Calculated properties

DFT (PBEsol) gives KMgYH₆ [P3m1, No. 156] an average volume per atom of 10.4 Å3/atom.
DFT (PBE) gives vanadium digermanide [Pnma, No. 62] an average volume per atom of 15.6 Å3/atom.
DFT (PBEsol) predicts that AuCuSb [Pmm2] has an average volume per atom of 18.3 Å3/atom.
PBE+U gives GdLa2V2C6 [I4/mmm] an average volume per atom of 14.7 Å3/atom.
PET-OMat-S (machine-learned potential) predicts that GeSi4C5 [R3m] has an average volume per atom of 10.8 Å3/atom.
AM05 gives Ag₃Cu₃In₂ [Pmm2, No. 25] an average volume per atom of 16.1 Å3/atom.
DFT (PBE) predicts that SmLa [R3̄m, No. 166] (uniaxial strain ∥ [11̄00]: +1.5%) has an average volume per atom of 37.4 Å3/atom.
MACE-MPA-0 (machine-learned potential) predicts that IrO2 [P42/mnm] (-1.5% biaxial strain in the (001) plane) has an average volume per atom of 10.9 Å3/atom. In experiments on unstrained IrO2 (P42/mnm), the volume is 10.68 Å³/atom (diffraction).
Stillinger-Weber (force field) gives ordered Cd₀.₅Hg₀.₅S₀.₅Te₀.₅ [P3m1, No. 156] (+0.8% (0001) biaxial strain) an average volume per atom of 29.4 Å3/atom.
PET-OMAD-S (machine-learned potential) gives Hf₆NbC₄N₃ [R3m, No. 160] (-1% (112̄0) biaxial strain) an average volume per atom of 11.6 Å3/atom.
CHGNet 0.3.0 (machine-learned potential) predicts that ordered ReW₀.₅Mo₀.₅O₆ [P4mm, No. 99] (+0.8% (001) biaxial strain) has an average volume per atom of 14.2 Å3/atom.
PET-OMAD-S+D3(BJ) (machine-learned potential) predicts that H₂CdO₂ [P3̄m1, No. 164] has an average volume per atom of 9.4 Å3/atom. Experimentally, H2CdO2 (Cm) has a volume of 9.85 Å³/atom (diffraction).
DFT-LDA predicts that Ti2Pb3C3Sn2 [R3m] has an average volume per atom of 19.8 Å3/atom.
PBE+D4 predicts that In₂Ga₅N₂Sb₅ [Cm, No. 8] has an average volume per atom of 22.1 Å3/atom.
DFT (PBEsol) predicts that ZrWO₅ [Pm, No. 6] (+1% (001) biaxial strain) has an average volume per atom of 13.9 Å3/atom.
MACE-MPA-0 (machine-learned potential) predicts that Ti₃Cr₂N₅ [C2/m, No. 12] (-0.8% (010) biaxial strain) has an average volume per atom of 8.9 Å3/atom.
PET-OMat-S (machine-learned potential) gives InGaP2 [Cm] (-0.5% biaxial strain in the (001) plane) an average volume per atom of 23.4 Å3/atom.
DFT (PBE) predicts that TaNiSi [F-43m] has an average volume per atom of 15.2 Å3/atom.
r2SCAN meta-GGA predicts that Sn2SiC [Cm] has an average volume per atom of 19.8 Å3/atom.
BLYP gives TiW2NbSi4 [Pmm2] (+1% uniaxial strain along [010]) (remark: doubtful: it relaxed to a cell whose proportions differ from the given one's by over 8%) an average volume per atom of 16.0 Å3/atom.
DFT (PBE) predicts that ordered Mg₀.₂₅Cd₀.₅Zn₀.₂₅Te [Cm, No. 8] (uniaxial strain ∥ [001]: -1%) has an average volume per atom of 33.9 Å3/atom.
DFT (PBEsol) predicts that Co₂AgAl₃ [Cm, No. 8] (under an applied pressure of 3 GPa) has an average volume per atom of 13.0 Å3/atom.
DFT (PBE) gives TiZr3N4 [Cmmm] an average volume per atom of 11.6 Å3/atom.
PBE+U gives Co₄SO₇ [I4̄m2, No. 119] an average volume per atom of 11.5 Å3/atom.
DFT (PBEsol) predicts that ordered Ta₀.₂Nb₀.₈N [Amm2, No. 38] has an average volume per atom of 10.6 Å3/atom.
DFT (PBEsol) gives ZrTeSe₄ [Cmmm, No. 65] (under an applied pressure of 1.5 GPa) an average volume per atom of 26.8 Å3/atom.
DFT (PBEsol) gives CoRuAl₂ [P4/mmm, No. 123] (under an applied pressure of 6 GPa) an average volume per atom of 12.0 Å3/atom.
DFT (PBE) predicts that MnP-type NiSi [Pnma] has an average volume per atom of 12.2 Å3/atom. In the lab, it shows a volume of 12.10 Å³/atom (diffraction).
PET-MAD-S 1.6 (machine-learned potential) predicts that HfTa4C5 [C2/m] (-0.8% uniaxial strain along [010]) has an average volume per atom of 11.3 Å3/atom.
DFT (PBE) gives B1-MoN [Fm-3m] an average volume per atom of 10.2 Å3/atom. As measured, MoN (P63mc) has a volume of 10.01 Å³/atom (diffraction).
DFT (PBEsol) predicts that NbWC₂ [R3̄m, No. 166] has an average volume per atom of 10.6 Å3/atom.
rigid-ion Morse (force field) predicts that ordered Ge₀.₂₅Si₀.₇₅O₂ [P321, No. 150] (ordered P321 structure with 50% unlike-atom pairs) has an average volume per atom of 17.6 Å3/atom.